Calculated properties

- Ba9Sn5Br16 (space group P3m1): r²SCAN, from the optical spectrum Drude plasma frequency 2.38 eV
- PdAsP (space group #9), (010) slab: r²SCAN surface energy per unit area 1.25 J/m2
- half-Heusler ScPtSb (space group #216): r²SCAN theoretical min. direct gap 1.07 eV
- BaIn4Te7 (space group P4/mbm): r²SCAN+rVV10 theoretical Kane energy E_P of the lowest direct interband transition 0.00 eV
- LiBiSe2 (space group Fd-3m): r²SCAN compression modulus 40 GPa
- MnCo4 (space group R-3m), (01-18) surface: r²SCAN surface energy per unit area 2.45 J/m2
- zinc silicate-III (space group #62): r²SCAN compression modulus 87 GPa
- Hf₂Zr₂CN₃ (space group #166): r²SCAN calculated density 10.21 g/cm3, energy relative to competing phases 16 meV atom⁻¹, atomisation energy per atom 7.51 eV/atom, electronic DOS g(E_F) 0.27 per eV per atom
- TlCu₃In₆SiTe₁₃ (space group #1), (011̄) slab: r²SCAN (remark: may be polar) surface energy per unit area 0.31 J/m2
- ReAlSi (space group #129), temperature: 300, grain: 20: Boltzmann equation in PET-MAD, on a structure that the potential relaxed and DFT didn't average lattice thermal conductivity at room temperature from the Boltzmann transport equation with a machine-learned potential 20.14 W/(m K), highest principal lattice thermal conductivity at room temperature from the Peierls–Boltzmann equation with a machine-learned force field 23.10 W/(m K), lattice thermal conductivity along the least conductive direction at room temperature (BTE, machine-learned potential) 14.23 W/(m K), MLIP-based Boltzmann-transport lattice thermal conductivity anisotropy (highest/lowest direction) at room temperature 1.62, κ_L,avg (300 K, isotopically pure, BTE, MLIP) 20.29 W/(m K), avg. phonon linewidth/frequency (300 K, BTE, ML potential) 0.77 %
- SrCuPF (space group #129): r²SCAN calculated density 4.88 g/cm3, energy relative to competing phases 35 meV atom⁻¹, atomisation energy per atom 4.47 eV/atom, electronic DOS g(E_F) 0.33 per eV per atom
- TaNbO₄ (space group #65): r²SCAN theoretical band-gap energy 0.00 eV
- AlHf₆N₄ (space group #166): GGA-PBEsol calculated density 12.54 g/cm3, energy relative to competing phases 50 meV atom⁻¹, electronic DOS g(E_F) 0.31 per eV per atom
- alpha-NaFeO2-type potassium bismuth sulfide: HSE06 theoretical band-gap energy 2.14 eV; vs expt.: optical gap 1.55 eV (at room temperature, by diffuse reflectance, on a powder)
- MnCrSe2 (space group C2/m), (111) surface: r²SCAN surface energy per unit area 0.61 J/m2
- Y2Re3In (space group R-3m), gap: HSE06, wavelength: 365, period: 100, width: 30, height: 150: r²SCAN, with independent particles 365 nm refractive index (RI) of the film 2.79, film k at 365 nm 2.63
- LiInSiS4 (space group Imma): r²SCAN+rVV10 modulus of rigidity 38 GPa, modulus of elasticity 97 GPa
- Li₂SrCaCu₂Si₂S₈ (space group #1): r²SCAN high-frequency dielectric constant 5.05, wavenumber of the lowest optical phonon at the Γ point 55 cm-1, highest zone-centre phonon wavenumber with the longitudinal-optical (LO) correction 576 cm-1
- LiZr₄Rh₄Cu₃Sn₄ (space group #215): r²SCAN+rVV10 calculated density 9.08 g/cm3, energy relative to competing phases 46 meV atom⁻¹, atomisation energy per atom 5.34 eV/atom
- WO3 (space group R3c): r²SCAN modulus of rigidity 28 GPa, modulus of elasticity 69 GPa
- NaInTe₂ (space group #122): r²SCAN+rVV10 compression modulus 20 GPa
- Mn₂Ge (space group #189): r²SCAN average volume per atom 14.1 Å³/atom
- HgIn2Te3Se (space group P1): HSE06 theoretical band-gap energy 1.27 eV
- NaBa₂SrTi₂Ta₂O₁₂ (space group #115): r²SCAN compression modulus 187 GPa